{"formula": "β-gallium monoselenide", "sg": "P6_3/mmc", "case": "-1.5% (0001) biaxial strain", "xc": "PBE+D3(BJ)", "calculated min. direct gap [eV]": 1.202, "measured": "unstrained GaSe (P63/mmc): smallest direct gap = 1.97 eV (powder, diffuse reflectance)"}
{"formula": "rock-salt rubidium hydride", "xc": "PBE+D3(BJ)", "calculated min. direct gap [eV]": 2.893, "measured": "optical gap = 4.91 eV (at an unstated temperature, by optical transmission)"}
{"formula": "Ge1 O4 Pb1 Sr1", "sg": "P2_12_12_1", "case": "+2.25% biaxial strain in (010), no Poisson relaxation", "xc": "GGA-PBE", "remark": "doubtful: the k-points may have missed a band edge, or a crossing of bands", "calculated min. direct gap [eV]": 3.552}
{"formula": "rutile titanium(IV) oxide", "xc": "HSEsol", "calculated min. direct gap [eV]": 3.270, "measured": "smallest direct gap = 3.2 eV (rutile)"}
{"formula": "Br6 Ge1 K2", "sg": "Fm-3m", "xc": "GGA-PBE", "calculated min. direct gap [eV]": 0.618}
{"formula": "YGaAlN3", "sg": "Cm", "case": "+3% uniaxial strain along [100]", "xc": "HSE06@PBE", "calculated min. direct gap [eV]": 3.749}
{"formula": "Cd1 Hg1 Se2", "sg": "P3m1", "xc": "HSE06 hybrid DFT", "calculated min. direct gap [eV]": 0.318}
{"formula": "MoO2 (molybdenum(IV) oxide)", "case": "atomically thin sheet", "xc": "PBE0@PBE", "calculated min. direct gap [eV]": 3.235}
{"formula": "Cd1 In2 S4", "sg": "Fd-3m", "xc": "HSE06@PBE", "calculated min. direct gap [eV]": 2.519, "measured": "smallest direct gap = 2.62 eV (spinel, 300 K, allowed transition, optical)"}
{"formula": "Al3 B5 N8", "sg": "Cm", "case": "uniaxial strain ε = +2% along [100]", "xc": "PBEsol+D3(BJ)", "calculated min. direct gap [eV]": 3.204}
{"formula": "GaAlO3", "sg": "R-3", "xc": "HSE06@PBE", "calculated min. direct gap [eV]": 5.554, "measured": "GaAlO3 (alloy, R-3c): band gap = 6.45 eV (film, XPS energy-loss onset)"}
{"formula": "Ca3 Se1 Si1", "sg": "Imma", "case": "-3% biaxial strain in (001), no Poisson relaxation", "xc": "GLLB-SC", "calculated min. direct gap [eV]": 1.338}
{"formula": "Ag2 Cu1 Li1 Lu4 S8", "sg": "Cm", "case": "-2.25% (001) biaxial strain", "xc": "GGA-PBEsol", "calculated min. direct gap [eV]": 1.754}
{"formula": "beta-trisilicon tetranitride", "case": "+3% [11-20]/[1-100] shear strain", "xc": "GLLB-SC", "calculated min. direct gap [eV]": 7.366, "measured": "unstrained Si3N4 (c (cubic), Fd-3m): band gap = 4.8 eV"}
{"formula": "MgLu2S4 thiospinel", "case": "input structure in space group I41/amd", "xc": "HSE06@PBE", "calculated min. direct gap [eV]": 2.942}
{"formula": "Ga3 In5 Te8", "sg": "C2", "case": "+2.25% [100]/[010] shear strain", "xc": "HSE06 hybrid DFT", "calculated min. direct gap [eV]": 0.901}
{"formula": "NaCl-type potassium hydride", "xc": "HSE06 hybrid DFT", "calculated min. direct gap [eV]": 4.522}
{"formula": "B1 lead monoselenide", "case": "uniaxial strain ε = -1% along [111]", "xc": "GW (G0W0@PBE)", "calculated min. direct gap [eV]": 0.592, "measured": "unstrained PbSe (rocksalt, Fm-3m): smallest direct gap = 0.29 eV (300 K)"}
{"formula": "Ge1 O4 Si1", "sg": "Cmmm", "case": "uniaxial strain ε = +1% along [001]", "xc": "GW (G0W0@PBE)", "calculated min. direct gap [eV]": 5.243}
{"formula": "RbLuSeTe", "sg": "Pmm2", "xc": "HSE06@PBE", "calculated min. direct gap [eV]": 2.355}
{"formula": "Ba2 O6 Pb1 Zr1", "sg": "I4/m", "xc": "DFT-LDA", "calculated min. direct gap [eV]": 2.182}
{"formula": "HfTiO4 (hafnium titanate)", "sg": "P-4m2", "case": "under 12 GPa pressure", "xc": "HSE06 hybrid DFT", "calculated min. direct gap [eV]": 4.087}
{"formula": "Ga1 In3 S1 Se3", "sg": "P3m1", "xc": "B3LYP", "calculated min. direct gap [eV]": 1.588}
{"formula": "Au1 Na1 O1", "sg": "Cmme", "case": "lattice parameters set to InAuO values", "xc": "HSE06 hybrid DFT", "calculated min. direct gap [eV]": 2.895}
{"formula": "BaSnZrTiO6", "sg": "F-43m", "xc": "DFT-LDA", "calculated min. direct gap [eV]": 2.428}
{"formula": "Nb1 O8 Rb3", "sg": "I-42m", "case": "-1% (100) biaxial strain", "xc": "r2SCAN meta-GGA", "calculated min. direct gap [eV]": 3.525}
{"formula": "Ba1 Ca1 Hf2 O6", "sg": "P4/mmm", "xc": "r2SCAN meta-GGA", "calculated min. direct gap [eV]": 4.537}
{"formula": "C5 Ge1 Si2", "sg": "Cm", "case": "uniaxial strain ε = -2% along [100]", "xc": "HSE06@PBE", "calculated min. direct gap [eV]": 2.769}
{"formula": "PbCdSe2", "sg": "R-3m", "case": "-1.5% biaxial strain in the (0001) plane", "xc": "DFT-LDA", "remark": "doubtful: the gap is so narrow that the bands may be crossed or inverted", "calculated min. direct gap [eV]": 0.552}
{"formula": "MgI2 (magnesium diiodide)", "sg": "P6_3mc", "xc": "r2SCAN meta-GGA", "calculated min. direct gap [eV]": 4.469}
{"formula": "Mo2 S3 Se1", "sg": "Imm2", "xc": "PBE+D3(BJ)", "calculated min. direct gap [eV]": 1.228}
{"formula": "Ga1 Na1 Te2", "sg": "I4/mcm", "xc": "HSE06 hybrid DFT", "calculated min. direct gap [eV]": 0.973}